| Formula | Space group | System | experimental value | Theory | Remark | Result |
|---|---|---|---|---|---|---|
| ZrSnO4 | Cmmm | - | - | HSE | - | calculated band gap 3.89 eV |
| monoclinic Ba<sub>3</sub>P<sub>4</sub>Zn<sub>2</sub> | C2/m | - | - | MACE-MPA-0 (machine-learned potential) | - | volume 26.2 Å³/atom |
| orthorhombic BFe | Cmcm | - | BFe (Pnma): net moment 0.55 μB/atom (from magnetic isotherms, on a polycrystal) | r²SCAN+rVV10 | - | net magnetic moment 0.96 μB/atom |
| tetragonal AsSc<sub>2</sub> | P4/nmm | - | - | mBEEF | - | calculated band gap 0.00 eV |
| tetragonal Ir<sub>3</sub>PtSi<sub>4</sub> | P4/mmm | - | - | r²SCAN | - | density 13.70 g/cm³; mean distance to the nearest neighbour 2.601 Å; lattice constant a 2.825 Å; lattice constant c 13.43 Å; mean distance from the Si site to its first shell of neighbours 2.751 Å |
| tetragonal Ga<sub>6</sub>NbTi | P4/mmm | - | - | HSE | - | elastic constant C33 248.8 GPa; elastic constant C44 89.54 GPa; Poisson's ratio (Hill average) 0.194; longitudinal speed of sound in a polycrystal 5.840 km/s; transverse speed of sound in a polycrystal 3.598 km/s; elastic Debye temperature 472.9 K |
| monoclinic Al<sub>6</sub>TaW | C2/m | - | - | MS-B86bl | doubtful: it includes the strain energy of another functional's geometry | formation energy -0.21 eV/atom |
| Hf4NiSi | I422 | - | - | GGA-PBEsol | - | phonon-limited resistivity at 300 K 100.2 μΩ cm |
| orthorhombic F<sub>2</sub>TeTh | Pmmn | - | - | r²SCAN | doubtful | mean electron effective mass 3.46 m_e |
| tetragonal Mg<sub>3</sub>Sc<sub>4</sub>Ti | P4/mmm | - | - | GGA-PBEsol | without LO-TO splitting | highest zone-center phonon frequency 263 cm-1 |
| CaScCu2Si2 | P-3m1 | - | - | SevenNet-0 (machine-learned potential) | - | lowest optical phonon at the zone centre (negative if imaginary) 105.6 cm⁻¹ |
| monoclinic SiAs | C2/m | at 3 GPa | - | rVV10 | without LO-TO splitting | highest zone-center phonon frequency 504 cm-1 |
| hexagonal MoTe<sub>4</sub>V | P-6m2 | - | - | rVV10 | without LO-TO splitting | highest zone-center phonon frequency 277 cm-1 |
| rhombohedral F<sub>2</sub>OSc<sub>2</sub>Se | R-3m | - | - | HSE | - | calculated band gap 2.61 eV |
| orthorhombic ordered WSi<sub>0.75</sub>Ge<sub>1.25</sub> | Imm2 | pressure: 5 GPa | - | HISS+SOC | - | volume 13.8 Å³/atom |
| ZrAuIn | P63/mmc | - | - | GGA-PBEsol | - | formation energy -0.48 eV/atom |
| tetragonal CaInMg | P4/nmm | pressure: 2 GPa | - | HSE | - | calculated band gap 0.00 eV |
| α-Ti | - | - | volume 17.66 Å³/atom (diffraction) | LDA | - | volume 16.2 Å³/atom |
| rhombohedral ordered Sn<sub>0.4</sub>Si<sub>0.1</sub>Ge<sub>0.5</sub> | R3m | - | - | BEEF-vdW | - | density of states within about 0.2 eV of the Fermi level 0.104 states/eV per atom |
| tetragonal MgPt<sub>2</sub>Sc<sub>3</sub> | P4/mmm | - | - | GGA-PBEsol | without LO-TO splitting | highest zone-center phonon frequency 295 cm-1 |
| rhombohedral ordered Mg<sub>0.4</sub>Hg<sub>0.2</sub>Zn<sub>0.4</sub>O | R3m | - | - | HSEsol+SOC | - | calculated smallest direct gap 1.218 eV; hole mass (harmonic mean over directions) 1.172 m_e |
| rhombohedral Sb | - | - | highest zone-centre phonon 155.8 cm⁻¹ (single crystal, 7 K, femtosecond pump-probe reflectivity) | r²SCAN | without LO-TO splitting | highest zone-center phonon frequency 158 cm-1 |
| cubic Cs<sub>2</sub>H<sub>6</sub>IrRb | Fm-3m | - | - | PET-OMAD-S+D3(BJ) (machine-learned potential) | - | formation energy -0.44 eV/atom |
| AgHg2AlTe4 | I-42m | - | - | r²SCAN | - | lowest optical phonon at the zone centre (negative if imaginary) 23.28 cm⁻¹; mean lattice thermal conductivity at 300 K 0.857 W/(m K); lattice thermal conductivity across the c axis at 300 K 0.929 W/(m K); lattice thermal conductivity along the c axis at 300 K 0.714 W/(m K); mean lattice thermal conductivity at 300 K with a single isotope of each element 0.859 W/(m K) |